Simulation summary

At the the RPA on the volume (on r2SCAN's orbitals) level, Sc₃SbTe (P4/nmm, tetragonal) shows a volume in the random-phase approximation of 23.81 Å^3/atom. Experimentally, BaSn3 (P63/mmc) has a volume of 30.93 Å³/atom (120 K, diffraction). According to the RPA on the volume (on r2SCAN's orbitals), BaSn₃ (P6₃/mmc, hexagonal) has a volume in the random-phase approximation of 30.91 Å^3/atom.